First-principles data

Crystal & Space group & Case & observed & Method & Result \\
\hline
K5Ti3O6F5 & P21/m & no spin & - & r2SCAN+rVV10 & calculated least direct gap 1.55 eV \\
Ca3Cu2(CN2)N2 & P-4m2 & - & - & HSE06 hybrid DFT & calculated least direct gap 1.61 eV \\
RaPoO$_{3}$ & R3c, No. 161 & - & - & HSE06 hybrid DFT & calculated least direct gap 3.03 eV; density 8.78 g/cm³; energy above competing phases -44 meV/atom \\
potassium hafnium fluoride (KHfF$_{5}$) & Pnma, No. 62 & - & - & r2SCAN meta-GGA & calculated least direct gap 8.23 eV \\
RbBaScBr6 & P21 & - & - & HSE06 hybrid DFT & calculated least direct gap 4.67 eV \\
Cs$_{2}$TeSe$_{4}$ & Cmcm, No. 63 & - & - & HSE06 hybrid DFT & calculated least direct gap 1.73 eV \\
cesium lithium aluminum fluoride (Cs$_{2}$LiAlF$_{6}$) & Fm$\bar{3}$m, No. 225 & - & - & HSE06 hybrid DFT & calculated least direct gap 9.40 eV \\
chalcopyrite silver aluminum telluride & - & - & band gap 2.3 eV & HSE06 hybrid DFT & calculated least direct gap 2.12 eV \\
magnesium orthosilicate (Mg$_{2}$SiO$_{4}$) & Fd$\bar{3}$m, No. 227 & - & density 3.559 g/cm³ (ringwoodite (γ), single crystal); Mg2SiO4 (forsterite, Pnma): band gap 7.8 eV & HSE06 hybrid DFT & calculated least direct gap 7.00 eV; density 3.57 g/cm³; energy above competing phases 67 meV/atom \\
Cs2BaCdSb2 & Pmc21 & - & - & HSE06 hybrid DFT & calculated least direct gap 0.85 eV \\
InSiSe$_{3}$ & R$\bar{3}$, No. 148 & - & - & r2SCAN+rVV10 & calculated least direct gap 1.72 eV \\
Na$_{2}$S$_{2}$O$_{5}$ & P2$_{1}$/m, No. 11 & - & - & HSE06 hybrid DFT & calculated least direct gap 4.76 eV \\
marcasite-type iron diphosphide & Pnnm, No. 58 & - & - & HSE06 hybrid DFT & calculated least direct gap 2.05 eV \\
sodium lithium oxide (NaLiO) & P2$_{1}$3, No. 198 & - & - & HSE06 hybrid DFT & calculated least direct gap 4.25 eV \\
Na2Ti6O13 & C2/m & - & band gap 3.5 eV (powder) & HSE06 hybrid DFT & calculated least direct gap 4.70 eV; density 3.53 g/cm³; energy above competing phases -8 meV/atom \\
MgSnS3 & R-3 & - & - & HSE06 hybrid DFT & calculated least direct gap 2.50 eV \\
ordered BaHf$_{0.5}$Ti$_{0.5}$O$_{3}$ & P4mm, No. 99 & - & BaHf0.5Ti0.5O3 (alloy, amorphous): optical gap 4.6 eV (film, direct allowed transition fit, spectroscopic ellipsometry) & HSE06 hybrid DFT & calculated least direct gap 4.09 eV; calculated band gap with spin-orbit coupling 4.05 eV \\
lithium indium tin telluride (LiInSnTe$_{4}$) & I$\bar{4}$, No. 82 & - & - & HSE06 hybrid DFT & calculated least direct gap 1.06 eV \\
chalcopyrite lithium indium telluride & - & - & band gap 1.46 eV (chalcopyrite) & HSE06 hybrid DFT & calculated least direct gap 2.31 eV \\
HgVO3 & P-1 & - & - & HSE06 hybrid DFT & calculated least direct gap 3.04 eV \\
mercury tin chloride (Hg$_{2}$SnCl$_{6}$) & C2/m, No. 12 & - & - & r2SCAN+rVV10 & calculated least direct gap 2.84 eV \\
ThO(OH)Cl & P3m1, No. 156 & - & - & HSE06 hybrid DFT & calculated least direct gap 5.55 eV; density 5.73 g/cm³; energy above competing phases 99 meV/atom \\
La(HF2)3 & Pm-3 & - & - & HSE06 hybrid DFT & calculated least direct gap 9.43 eV; density 4.25 g/cm³ \\
Zn$_{2}$Al$_{3}$Sb$_{3}$Te$_{2}$ & C2, No. 5 & - & - & HSE06 hybrid DFT & calculated least direct gap 2.21 eV \\
Ba2PdTiO6 & P3m1 & - & - & HSE06 hybrid DFT & calculated least direct gap 3.90 eV; density 5.86 g/cm³; energy above competing phases 50 meV/atom \\
BaAg2TiS4 & I-42m & - & - & HSE06 hybrid DFT & calculated least direct gap 1.37 eV \\
RbUO$_{3}$Cl & P2$_{1}$/m, No. 11 & - & - & HSE06 hybrid DFT & calculated least direct gap 3.82 eV; calculated band gap with spin-orbit coupling 3.23 eV \\
rubidium gallium chloride (Rb$_{2}$GaCl$_{7}$) & P2$_{1}$/m, No. 11 & - & - & r2SCAN meta-GGA & calculated least direct gap 3.14 eV \\
potassium thallium fluoride (KTl$_{4}$F$_{5}$) & I4/m, No. 87 & - & - & HSE06 hybrid DFT & calculated least direct gap 4.14 eV \\
half-Heusler ScPdSb & F-43m & - & - & HSE06 hybrid DFT & calculated least direct gap 1.44 eV \\
CuTh5PO9 & P-3m1 & - & - & r2SCAN meta-GGA & calculated least direct gap 1.14 eV \\
SbPoI & P3m1, No. 156 & - & - & HSE06+D3 & calculated least direct gap 0.39 eV; density 7.34 g/cm³; energy above competing phases -31 meV/atom \\